DFT results

Calculations on the (110) surface of AlGaIrRu (space group P4mm, No. 99) (8.5 Å film) with DFT-PBEsol yield a density of states within about 0.2 eV of the Fermi level of 0.755 states/eV per atom.

With DFT-PBE, we obtain for the (0001) surface of Pt₃Mg₂O₈ (space group R3̄m, No. 166) (14.5 Å film) an ionization energy of 6.88 eV.

Calculations on the (110) surface of NiMo (space group P4/mmm, No. 123) (7.4 Å film) with DFT-PBE yield a work function of 3.99 eV.

With PBE+D3(BJ), we obtain for Br(S) (site 4 of 4) in VMoS₄ (space group P3̄m1, No. 164) (4.17% Br) a lattice constant a of 3.147 Å, a lattice constant c of 23.59 Å, a mean distance from the doped site to its 3 nearest neighbours of 2.604 Å and a change in volume per atom of -0.018 %.

With DFT-PBEsol, we obtain for the (001) surface of Ta (space group Im-3m) (6.6 Å film) a surface energy of 3.02 J/m2. As measured, Ta (bcc, Im-3m) has a mean surface energy of 2.8 J/m².

Calculations on SiGe₂N₄ (space group I4̄2d, No. 122) with vdW-DF-cx yield an energy of mixing from Si3N4 and Ge3N4 in the I-43d structure of -0.214 meV/atom.

With PET-MAD-S 1.6+D3(BJ) (machine-learned potential), we obtain for the (0001) surface of 4H-Ge (space group P63/mmc) (13.1 Å film, hydrogen-capped) a surface energy relative to the bulk and H2 molecules of 0.450 J/m².

Calculations on neutral Vac(C) (site 1 of 2) in 4H-SiC (72-atom cell) with DFT-r2SCAN (remark: doubtful) yield a calculated widest gap near the Fermi level of 1.393 eV. As measured, undoped SiC (4H, P63mc) has a band gap of 3.25 eV (indirect).

Calculations on a two-dimensional (2D) nanosheet of PtSn₂VS₈ (space group P2, No. 3) (1 layer) with vdW-DF2 (remark: doubtful: the cell's symmetry or starting geometry may have kept it from a lower structure) yield a work function of 6.32 eV.

Calculations on a neutral F interstitial in CsTlSnF6 (space group P3m1) (27-atom cell) with DFT-PBE yield a calculated widest gap near the Fermi level of 3.101 eV and a calculated gap between filled and empty levels of 0.377 eV.

Calculations on the (110) surface of SnCoRu₂ (space group Fm3̄m, No. 225) (6.5 Å film) with DFT-PBE yield a density of states within about 0.2 eV of the Fermi level of 1.578 states/eV per atom, a spin polarisation near the Fermi level of -35.96 % and a largest spin moment on one atom of 1.781 μB.

With PET-MAD-S 1.6+D3(BJ) (machine-learned potential), we obtain for CsNiCl3-type CdCsBr₃ a volume of 33.8 Å³/atom. When CdCsBr3 (P63mc) is measured, the volume is 34.87 Å³/atom (293 K, diffraction).

Calculations on the (010) surface of Al₆P₂As₃Sb (space group Cm, No. 8) (6.1 Å film) with PW91 yield a calculated band gap of 0.93 eV.

Calculations on the (112̄0) surface of VSi₃C₄ (space group P3m1, No. 156) (7.8 Å film) with DFT-PBE yield an ionization energy of 4.51 eV.

With DFT-r2SCAN, we obtain for HfNbCN (space group P4/mmm) a density of states within about 0.4 eV of the Fermi level of 0.342 states/eV per atom.

With DFT-HSE06, we obtain for TiGeSi₂N₄O₂ (space group P1, No. 1) a calculated band gap of 4.19 eV.

With r²SCAN+rVV10, we obtain for a film, in (100) orientation, of SnSrP (about 9 Å thick (on the ordered crystal's own axes), with Cd for the outermost Sn) a density of states within about 0.2 eV of the Fermi level of 0.407 states/eV per atom.

Calculations on a two-dimensional (2D) nanosheet of Hf₂Se₃S with optB88-vdW (remark: doubtful) yield an electron affinity of 5.29 eV.

With DFT-PBEsol, we obtain for Al (space group Fm-3m) a lattice constant a of 4.020 Å, a density of 2.758 g/cm³, a mean distance to the nearest neighbour of 2.843 Å and a mean distance from Al to its 12 nearest neighbours of 2.843 Å. When it is measured, a = 4.05 Å (fcc, 298 K, X-ray diffraction) and the density is 2.7 g/cm³ (cast).

With RPBE, we obtain for the (100) surface of CoTiSi (space group Pnma, No. 62) (12.2 Å film) (remark: doubtful: it includes the strain energy of another functional's geometry) a surface energy of 2.49 J/m2.

With DFT-PBEsol, we obtain for Zr₃HfO₈ (space group Pmm2, No. 25) a lattice constant a of 3.578 Å, a lattice constant b of 7.155 Å and a lattice constant c of 5.165 Å.

Calculations on Ag₂Na₂SeTe (space group P4mm, No. 99) with WC (remark: doubtful: the gap is so narrow that the bands may be crossed or inverted) yield a calculated band gap of 0.07 eV.

With PBE0, we obtain for Zn₃Hg₂CdSe₃Te₃ (space group P31m, No. 157) a calculated band gap of 1.16 eV.

With DFT (LDA), we obtain for the (001) surface of Al₄Ni₃ (space group C2/m, No. 12) (9.1 Å film) a work function of 4.68 eV.